DFT results

formula, space group, system, functional, remark, result, measured
TaNi, Pmma, -, vdW-DF3-opt2, -, volume per atom 14.0 Å^3/atom, -
Al2InNP2, No. 156, -, revTPSS, -, 50th-percentile optical transition energy 4.672 eV, -
AsSbSe2U2, No. 115, superlattice with 1/1 periodicity, SevenNet-0 (machine-learned potential), -, volume per atom 23.4 Å^3/atom, -
Co4GaMn2Si, No. 123, superlattice with 1/1 periodicity, r²SCAN, doubtful: it includes the strain energy of another functional's geometry, E_f -0.40 eV per atom, -
KRbEu2O4, P2/m, 1 + 1 superlattice, PBEsol, -, DOS near EF (about ±0.4 eV) 1.084 states/eV per atom; electron spin polarization in an energy window around EF 100 %; largest atomic spin magnetic moment 6.065 μB, -
K2NbO6Ta, No. 160, superlattice with 1/1 periodicity, r²SCAN, doubtful: two programs disagree under PBEsol, effective mass of electrons 0.56 m_0, -
V6PdPt, P-4m2, 2 + 2 superlattice, r²SCAN, -, density ρ 9.218 g/cm³; mean nearest-neighbour distance 2.458 angstrom; a-axis lattice constant 4.783 angstrom; unit cell dimension c 9.564 angstrom; mean interatomic distance between platinum and its 12 nearest neighbouring atoms 2.670 angstrom; mean interatomic distance between palladium and its 12 nearest neighbouring atoms 2.677 angstrom, -
GeO6SiSr2, No. 123, superlattice with 1/1 periodicity, rigid-ion Morse (force field), -, volume per atom 10.8 Å^3/atom, -
PtSTe, No. 156, -, rev-vdW-DF2, -, volume per atom 20.9 Å^3/atom, -
Ag2SSe2Si, No. 36, -, B3PW91, -, calculated energy band gap 2.10 eV, -
GaPt2V, No. 194, -, PBEsol, -, DOS near EF (about ±0.4 eV) 1.135 states/eV per atom; electron spin polarization in an energy window around EF 19.73 %; largest atomic spin magnetic moment 0.247 μB, -
Co6NbTa, No. 123, superlattice with 1/1 periodicity, HSE06, doubtful: it includes the strain energy of another functional's geometry, E_f 0.25 eV per atom, -
Fe4HfZn, No. 216, -, SevenNet-l3i5 (machine-learned potential), -, E_f -0.20 eV per atom, -
ScTlCu2O4, P-6m2, 2 + 2 superlattice, r²SCAN, -, E_f -1.63 eV per atom, -
CaP2Rb2Sr, No. 115, -, LDA, -, calculated energy band gap 1.07 eV, -
AgNi, No. 65, -, PET-OMat-S (machine-learned potential), -, E_f 0.17 eV per atom, -
As4BaSrZr2, No. 164, superlattice with 2/2 periodicity, r²SCAN, -, density ρ 5.674 g/cm³; mean nearest-neighbour distance 2.875 angstrom; a-axis lattice constant 4.061 angstrom; unit cell dimension c 28.98 angstrom; mean interatomic distance between barium and its 6 nearest neighbouring atoms 3.234 angstrom; mean interatomic distance between strontium and its 6 nearest neighbouring atoms 3.107 angstrom, -
As2Au2BaSr, No. 164, superlattice with 1/1 periodicity, RPA@r²SCAN, -, E_f -1.01 eV per atom, -
CuInPtZr, No. 131, -, r²SCAN, -, density ρ 11.10 g/cm³; mean nearest-neighbour distance 2.827 angstrom; a-axis lattice constant 4.543 angstrom; unit cell dimension c 6.733 angstrom; mean interatomic distance between platinum and its 8 nearest neighbouring atoms 2.827 angstrom, -
Co2GeLaSiZr, No. 13, superlattice with 2/2 periodicity, r²SCAN, -, E_f -0.65 eV per atom, -
Hf2RhZr3, No. 166, -, r²SCAN, -, calculated energy band gap 0.00 eV, -
PdPtSb2Yb2, No. 115, superlattice with 1/1 periodicity, HISS, -, volume per atom 24.2 Å^3/atom, -
GeMo2NbSiZr, No. 4, superlattice with 2/2 periodicity, PBEsol, -, volume per atom 16.1 Å^3/atom, -
AlB2-type B2Mg, -, -, PET-OMat-S (machine-learned potential), -, E_f -0.12 eV per atom, formation enthalpy = -51.5 kJ/mol (calorimetry)
MoNbW6, No. 47, superlattice with 1/1 periodicity, r²SCAN+rVV10+SOC, doubtful: it includes the strain energy of another functional's geometry, E_f -0.02 eV per atom, -
AlCoFeGaNi2Ti2, No. 25, superlattice with 1/1 periodicity, PBEsol, -, mean interatomic distance between iron and its 8 nearest neighbouring atoms 2.506 angstrom, -
Hf4N2TiZr, No. 65, superlattice with 1/1 periodicity, HSE06, -, DOS near EF (about ±0.4 eV) 0.405 states/eV per atom, -
FeRuV2, No. 123, superlattice with 1/1 periodicity, PBEsol, -, volume per atom 12.4 Å^3/atom, -
MnP-type TeZr, -, -, HSE06, doubtful: it includes the strain energy of another functional's geometry, E_f -1.04 eV per atom, -
CoGa3Mg2Rh, No. 8, superlattice with 1/1 periodicity, r²SCAN, -, DOS near EF (about ±0.4 eV) 0.445 states/eV per atom, -
MnRhZn2, No. 123, -, r²SCAN, -, DOS near EF (about ±0.4 eV) 0.448 states/eV per atom; electron spin polarization in an energy window around EF -35.69 %; highest zone-center phonon frequency of the computed cell 244.5 cm⁻¹; largest atomic spin magnetic moment 4.029 μB; orbital contribution to the magnetic moment of the most magnetic element 0.004 μB, -
ZnPd3Cu2, P-3m1, -, SevenNet-l3i5 (machine-learned potential), -, volume per atom 13.9 Å^3/atom, -